First-principles data

r2SCAN+rVV10 gives CdF₆Ni (R3̄, #148) a volume of 13.7 Å3/atom.
r2SCAN meta-GGA gives NiS₃U (Pnma, #62) a volume of 18.6 Å3/atom.
DFT (PBE) gives ScMg5Pt6Sn3 (P3m1) a volume of 19.6 Å3/atom.
r2SCAN meta-GGA predicts that CoCs₃F₅ (P4̄3m, #215) has a volume of 25.2 Å3/atom.
r2SCAN meta-GGA predicts that AlInNi₃Se₂ (R3̄m, #166) has a volume of 15.9 Å3/atom.
HSEsol gives S₄TaTl₃ (P4̄3m, #215) a volume of 34.7 Å3/atom. In experiments on S4TaTl3 (I-43m), the volume is 28.20 Å³/atom (diffraction).
DFT (PBE) predicts that Mg₃Tm (P6₃/mmc, #194) has a volume of 24.8 Å3/atom.
r2SCAN meta-GGA predicts that HgMgSnSr (F4̄3m, #216) has a volume of 27.3 Å3/atom.
r2SCAN meta-GGA predicts that PtSbSe (P2₁3, #198) has a volume of 21.7 Å3/atom.
r2SCAN meta-GGA predicts that BiCr₂LiO₆ (R3, #146) has a volume of 10.5 Å3/atom.
r2SCAN meta-GGA gives BeOsV (Pnma, #62) a volume of 11.8 Å3/atom.
r2SCAN+rVV10 gives Na2AuBi (Cmcm) a volume of 26.1 Å3/atom.
HSE06 hybrid DFT gives YB3O6 (C2) a volume of 12.4 Å3/atom.
DFT (PBE) gives K₂O₃Si (Cmc2₁, #36) a volume of 17.3 Å3/atom. Measurements on K2O3Si (P21/c) find a volume of 16.80 Å³/atom (diffraction).
r2SCAN meta-GGA gives Hf₂Lu₄N₂O₇ (C2/m, #12) a volume of 12.6 Å3/atom.
DFT (PBE) predicts that LaCoZn2 (Cmcm) has a volume of 18.6 Å3/atom.
r2SCAN+rVV10 predicts that ScInTeSe (R3m) has a volume of 27.6 Å3/atom.
r2SCAN meta-GGA predicts that Al3AsP2 (P42/mmc) has a volume of 26.2 Å3/atom.
r2SCAN meta-GGA gives CaMg(PO4)F (C2/c) a volume of 11.3 Å3/atom.
r2SCAN+D4 gives CuLaSe₂ (P2₁/c, #14) a volume of 23.1 Å3/atom. In the lab, it shows a volume of 23.06 Å³/atom (diffraction).
r2SCAN meta-GGA gives As₂O₃Se₂Sr₂ (C2/c, #15) a volume of 21.4 Å3/atom.
r2SCAN+rVV10 gives γ-Co₂O₄Si a volume of 9.4 Å3/atom. When Co2O4Si (Pnma) is measured, the volume is 10.56 Å³/atom (300 K, diffraction).
r2SCAN+U+rVV10 gives Cl₆FeW (Cm, #8) a volume of 24.6 Å3/atom.
r2SCAN meta-GGA predicts that B₃FH₁₂Sr₂ (Cmcm, #63) has a volume of 10.8 Å3/atom.
r2SCAN+rVV10 gives Cl₂Mn₂S (P3̄m1, #164) a volume of 20.3 Å3/atom.
r2SCAN+rVV10 predicts that Br₂CdGeSe (Cmcm, #63) has a volume of 27.4 Å3/atom.
DFT (PBE) gives B₆Ni₁₂Zr (R3̄m, #166) a volume of 9.9 Å3/atom.
r2SCAN+rVV10 gives BaFeAlSe4 (P-1) a volume of 27.3 Å3/atom.
HSE06 hybrid DFT gives F₂KLi (I4₁/amd, #141) a volume of 14.7 Å3/atom.
HSE06 hybrid DFT gives CaLuCuSe3 (Cmcm) a volume of 22.8 Å3/atom.
r2SCAN meta-GGA gives Zn2GeON2 (Cmc21) a volume of 11.5 Å3/atom.
r2SCAN+D4 gives BrIrSe (P2₁/m, #11) a volume of 22.9 Å3/atom.